Computed values

crystal  symmetry  system  theory  V/N [Å³ per atom]  lab value
orthorhombic ordered YSi0.5Ge0.5  Amm2  -  HSE06  22.1  -
PbGe  P3m1  -  HSE06  30.2  -
chalcopyrite MgSiAs2  I-42d  +0.8% biaxial strain in the (100) plane  PBEsol  23.6  -
L12 Cu3Pd  Pm-3m  at 1.5 GPa  PET-MAD-S 1.6 (machine-learned potential)  12.2  Cu3Pd (Pm-3m) at ambient pressure: volume 12.56 Å³/atom (diffraction)